First-principles data

Task: estimate the HSE06 result for CsSbSe2 (space group P2_1/c).
Answer: calculated smallest direct gap 2.12 eV

Task: estimate the the RPA on formation and cohesion (on r²SCAN's orbitals) result for CaTiAs2 (space group R-3m) (remark: from hcp Ti and grey As).
Answer: energy of formation from the elements within the RPA -1.04 eV per atom

Q: What does r²SCAN give for CaTiO3 (calcium titanium oxide) (space group R-3) (spin-unpolarized)?
A: The atomic volume is 12.1 Å³/atom.
As measured, CaTiO3 (Pnma) has a volume of 11.18 Å³/atom (diffraction).

Q: What does r²SCAN give for Cd2GeSiAs4 (space group I-4)?
A: The atomic volume is 24.6 Å³/atom.

Task: estimate the r²SCAN+rVV10 result for AlAsO4 (aluminium arsenate) (space group I-4).
Answer: shear modulus 18 GPa and Young's modulus 44 GPa

Task: estimate the r²SCAN result for Sr(OH)F (strontium hydroxyfluoride) (space group Pmn2_1).
Answer: crystal density 3.52 g cm⁻³, ΔE vs. competing phases 41 meV/atom and E_coh per atom 4.74 eV per atom

Q: What does r²SCAN give for hexagonal tantalum disilicide(10-13) surface?
A: The surface energy is 2.32 J m⁻².

Task: estimate the HSE06 result for magnesium manganese titanium oxide (MgMnTi2O6) (space group R3).
Answer: net magnetization 0.00 μ_B/atom

Task: estimate the r²SCAN result for the Mo-Ru compound MoRu (space group Cmmm).
Answer: crystal density 11.19 g cm⁻³, ΔE vs. competing phases 47 meV/atom, E_coh per atom 5.95 eV per atom and total density of states (TDOS) at E_F 0.47 per eV per atom

Q: What does r²SCAN give for Ca2Nb2O7 (space group Cmcm)?
A: The crystal density is 4.28 g cm⁻³, the ΔE vs. competing phases is 48 meV/atom and the E_coh per atom is 6.51 eV per atom.
As measured, Ca2Nb2O7 (P21) has a density of 4.39 g/cm³.

Task: estimate the r²SCAN result for α-lithium hexahydroaluminate.
Answer: atomic volume 8.7 Å³/atom
In the lab, it shows a volume of 8.94 Å³/atom (diffraction).

Task: estimate the r²SCAN result for calcium yttrium beryllium oxide (CaY2BeO5) (space group Pna2_1).
Answer: shear modulus 88 GPa and Young's modulus 223 GPa

Task: estimate the r²SCAN result for Ta5GaB2 (space group I4/mcm).
Answer: formation energy from the elements -0.57 eV per atom

Q: What does r²SCAN+U give for aluminum vanadium oxide (Al2VO5) (space group Pnnm)?
A: The atomic volume is 11.5 Å³/atom.

Task: estimate the r²SCAN result for P4S10 (tetraphosphorus decasulfide) (space group P-1).
Answer: optical dielectric constant calculated with r2SCAN 4.30

Q: What does r²SCAN give for ruthenium iridium oxide (RuIrO4) (space group Cmmm)?
A: The maximum on-site magnetic moment is 0.50 Bohr magnetons, the saturation magnetisation μ_0M_s is 0.00 T, the magnitude of the spin polarization at the Fermi level is 0.00 % and the energy of the lowest non-ferromagnetic order relative to the ferromagnetic state is -16 meV per magnetic atom.

Task: estimate the diffusion Monte Carlo on cohesion (with LDA's fixed nodes) result for Y2O2Te (space group I4/mmm).
Answer: E_coh (DMC) 6.62 eV per atom

Q: What does r²SCAN give for CsHPO3F (cesium hydrogen monofluorophosphate) (space group P-1)?
A: The atomic volume is 16.3 Å³/atom.

Task: estimate the r²SCAN result for MgGa2SiN4 (space group I-42m).
Answer: atomic volume 11.0 Å³/atom

Q: What does HSE06 give for Ruddlesden-Popper Sr3Fe2O6 (space group I4/mmm)?
A: The atomic volume is 13.8 Å³/atom.

Q: What does r²SCAN+rVV10 give for Cr3SeI4Cl3 (space group P3m1)?
A: The net magnetization is 0.82 μ_B/atom.

Task: estimate the r²SCAN result for the (103) facet of calcium beryllium nitride (CaBe2N2) (space group I4/mcm).
Answer: surface energy 1.28 J m⁻²

Q: What does r²SCAN+U give for magnesium nickel oxide (MgNi2O4) (space group I4_1/amd)?
A: The formation energy from the elements is -1.56 eV per atom.

Q: What does r²SCAN+U give for CaFeAs2O7 (space group P2_1/c)?
A: The formation energy from the elements is -1.95 eV per atom.

Q: What does r²SCAN give for Ag2ZnSiSe4 (space group I-4)?
A: The formation energy from the elements is -0.47 eV per atom.

Task: estimate the r²SCAN's bands and phonons, by Fröhlich's formula result for Rb2Ba(CO3)2 (space group R-3m).
Answer: Fröhlich coupling constant α of the more strongly coupled carrier (r2SCAN phonons) 10.4

Task: estimate the r²SCAN result for the (100) facet of Au-Cd compound Au8Cd (space group I4/mmm).
Answer: surface energy 0.98 J m⁻²

Q: What does r²SCAN+rVV10 give for the (110) facet of GeSe2 (germanium diselenide) (space group Ibam)?
A: The surface energy is 0.13 J m⁻².

Q: What does diffusion Monte Carlo on cohesion (with LDA's fixed nodes) give for zincblende silicon carbide?
A: The E_coh (DMC) is 6.48 eV per atom.
Measurements on it find a cohesive energy of 1185 kJ/mol (zinc blende).

Task: estimate the HSE06 result for zinc chromium oxide (Zn3Cr3O8) (space group R-3m).
Answer: atomic volume 10.4 Å³/atom

Task: estimate the r²SCAN, quasi-harmonic to first order result for calcium nickel boride (CaNi4B) (space group P6/mmm).
Answer: direction-averaged linear expansion coefficient α_L(300 K) computed with the r2SCAN functional 11.3 10⁻⁶/K, r2SCAN average linear TEC in the range 300–1000 K 12.4 10⁻⁶/K, average Grüneisen parameter at 300 K (r2SCAN) 1.63 and r2SCAN thermal pressure coefficient at 300 K 4.90 MPa/K

Q: What does r²SCAN give for the (010) surface of Fe8Co2Ga (space group C2/m)?
A: The surface energy is 2.43 J m⁻².